K3Ag2F7 (Ccce): theory against experiment

Volume: calculated: r²SCAN 16.86 Å³/atom | experiment: 17.08 Å³/atom (293 K, diffraction)